{"formula": "tetragonal Mg4Cu4As3P", "sg": "No. 107", "xc": "r2SCAN meta-GGA", "V/N [Å^3/atom]": 16.0}
{"formula": "Hf2InN", "sg": "R-3m", "xc": "HSE06 hybrid DFT", "V/N [Å^3/atom]": 16.8}
{"formula": "cubic beryllium zinc selenide Be3ZnSe4", "sg": "No. 215", "case": "+0.5% (110) biaxial strain", "xc": "DFT (PBEsol)", "V/N [Å^3/atom]": 18.3}
{"formula": "orthorhombic Ba-Mg-Bi compound Ba2MgBi2", "sg": "No. 36", "xc": "r²SCAN+D3(BJ)", "V/N [Å^3/atom]": 39.7}
{"formula": "Li2TlSb", "sg": "Fm-3m", "xc": "DFT-LDA", "V/N [Å^3/atom]": 20.0}
{"formula": "trigonal In6As5Sb", "sg": "No. 156", "xc": "GFN1-xTB (tight binding)", "V/N [Å^3/atom]": 29.1}
{"formula": "cubic Au-In compound AuIn2", "sg": "No. 225", "case": "[111] axis strained uniaxially by -1.6%", "xc": "r²SCAN+SOC", "V/N [Å^3/atom]": 23.3, "experiment": "unstrained AuIn2 (Fm-3m): volume 22.91 Å³/atom (diffraction)"}
{"formula": "HfZrV2Sn2", "sg": "Cmcm", "xc": "HSE03", "V/N [Å^3/atom]": 19.2}
{"formula": "monoclinic In4BAs3Sb2", "sg": "No. 8", "xc": "DFT (PBEsol)", "V/N [Å^3/atom]": 26.9}
{"formula": "monoclinic Cu2SiS3", "sg": "No. 9", "xc": "HSE06 hybrid DFT", "V/N [Å^3/atom]": 17.8}
{"formula": "tetragonal zirconium titanium niobium nitride ZrTi2NbN4", "sg": "No. 123", "xc": "DFT (PBEsol)", "V/N [Å^3/atom]": 10.3}
{"formula": "hexagonal Mg-Ni-In compound MgNi2In", "sg": "No. 194", "xc": "TPSS", "V/N [Å^3/atom]": 15.1}
{"formula": "CaSnS2", "sg": "P4/mmm", "xc": "vdW-DF3-opt2", "remark": "doubtful: the k-mesh, or the interpolation on it, may be too coarse", "V/N [Å^3/atom]": 23.5}
{"formula": "hexagonal Nb-Ru-Zn compound NbRuZn", "sg": "No. 194", "xc": "r2SCAN meta-GGA", "V/N [Å^3/atom]": 15.0}
{"formula": "Hf3Pb", "sg": "Pm-3m", "xc": "r2SCAN meta-GGA", "V/N [Å^3/atom]": 22.1}
{"formula": "tetragonal RbMgH2F", "sg": "No. 123", "case": "[110] axis strained uniaxially by +1.5%", "xc": "r2SCAN meta-GGA", "V/N [Å^3/atom]": 13.8}
{"formula": "tetragonal Ta-W-Mo compound Ta2WMo", "sg": "No. 123", "xc": "OFR2", "V/N [Å^3/atom]": 16.5}
{"formula": "monoclinic Ta-Ti-Mo compound TaTiMo2", "sg": "No. 12", "xc": "DFT (PBEsol)", "V/N [Å^3/atom]": 15.9}
{"formula": "tetragonal cesium aluminum gallium fluoride Cs2AlGaF8", "sg": "No. 139", "xc": "PET-MAD-S 1.6+D3(BJ) (machine-learned potential)", "V/N [Å^3/atom]": 15.4}
{"formula": "rhombohedral magnesium cadmium sulfide MgCd3S4", "sg": "No. 160", "xc": "DFT (PBEsol)", "V/N [Å^3/atom]": 24.2}
{"formula": "BaSnO3", "sg": "R-3c", "xc": "r2SCAN meta-GGA", "V/N [Å^3/atom]": 14.1, "experiment": "BaSnO3 (Pm-3m): volume 13.87 Å³/atom (diffraction)"}
{"formula": "Li2GaScO4", "sg": "P2/m", "xc": "HSE06 hybrid DFT", "V/N [Å^3/atom]": 9.5}
{"formula": "monoclinic InSbTe2Se", "sg": "No. 11", "xc": "HSE06+D3(BJ)", "V/N [Å^3/atom]": 31.0}
{"formula": "monoclinic Al2S2IBr", "sg": "No. 8", "xc": "r²SCAN+D3(BJ)", "V/N [Å^3/atom]": 28.4}
{"formula": "orthorhombic molybdenum disilicide", "sg": "No. 63", "xc": "r²SCAN-L", "V/N [Å^3/atom]": 13.7, "experiment": "MoSi2 (I4/mmm): volume 13.42 Å³/atom (diffraction)"}
{"formula": "AgAlSeTe", "sg": "Cc", "xc": "DFT (PBEsol)", "V/N [Å^3/atom]": 26.8}
{"formula": "cubic Ta-Nb compound Ta3Nb", "sg": "No. 225", "xc": "LAK", "V/N [Å^3/atom]": 19.0}
{"formula": "cubic vanadium germanide VGe", "sg": "No. 198", "xc": "DFT (PBEsol)", "V/N [Å^3/atom]": 14.0}
{"formula": "monoclinic TiMoGeSi3", "sg": "No. 5", "xc": "r2SCAN meta-GGA", "V/N [Å^3/atom]": 14.1}
{"formula": "rhombohedral Ti-W-Au compound Ti3W3Au2", "sg": "No. 155", "xc": "PET-MAD-S 1.6 (machine-learned potential)", "V/N [Å^3/atom]": 16.1}
{"formula": "monoclinic Na2ScSbSe4", "sg": "No. 10", "xc": "MS0", "V/N [Å^3/atom]": 24.5}
{"formula": "trigonal Ta3Nb2CN4", "sg": "No. 156", "xc": "r2SCAN meta-GGA", "V/N [Å^3/atom]": 10.9}